First-principles data

formula & space group & case & functional & result & expt. \\
\hline
manganese aluminum boride MAB phase & - & - & PW91 & density of states within about 0.2 eV of the Fermi level 0.568 states/eV per atom; spin polarisation near the Fermi level 19.21 %; largest spin moment on one atom 0.298 μB & ordered moment = 0.71 μB (for Mn, at 1.6 K, by neutron diffraction) \\
SrMnIn2 & P4/nmm & on the lattice of SrMnBi2 & GGA-PBEsol & density of states within about 0.2 eV of the Fermi level 0.980 states/eV per atom; largest spin moment on one atom 3.621 μB & - \\
Ta2WS6 & Cm, No. 8 & (001) plane strained biaxially by +2.25% & GGA-PBE & density of states within about 0.2 eV of the Fermi level 0.544 states/eV per atom & - \\
ordered Si0.5Ge0.25Sn0.25 & R3m, No. 160 & -1% [11-20] uniaxial strain & DFT-LDA & density of states within about 0.2 eV of the Fermi level 0.079 states/eV per atom & - \\
Ti5C2N3 & I4/mmm, No. 139 & constrained to the Hf5C2N3 lattice & GGA-PBE & density of states within about 0.2 eV of the Fermi level 0.469 states/eV per atom & - \\
HfTa3 & Cmmm, No. 65 & ε = +3% along [001], all other strain components zero & WC & density of states within about 0.2 eV of the Fermi level 1.522 states/eV per atom & - \\
LiMgPt4 & P-6, No. 174 & (0001) plane strained biaxially by +2.4% & LAK & density of states within about 0.2 eV of the Fermi level 0.471 states/eV per atom & - \\
TiMoN2 & P-6m2, No. 187 & (0001) plane strained biaxially by -1.5% & TPSS & density of states within about 0.2 eV of the Fermi level 0.527 states/eV per atom & - \\
W5Ta & Cmmm, No. 65 & - & PW91 & density of states within about 0.2 eV of the Fermi level 0.422 states/eV per atom & - \\
D03 Cu3Al & - & under an applied pressure of 12 GPa & LAK & density of states within about 0.2 eV of the Fermi level 0.245 states/eV per atom; mean Fermi velocity 12.31 10⁵ m/s & - \\
K2AuAlI6 & P4/mmm & at 6 GPa & PBE+D3(BJ) & density of states within about 0.2 eV of the Fermi level 0.091 states/eV per atom & - \\
NbTi2MoN4 & P4/mmm, No. 123 & - & r²SCAN & density of states within about 0.2 eV of the Fermi level 0.521 states/eV per atom & - \\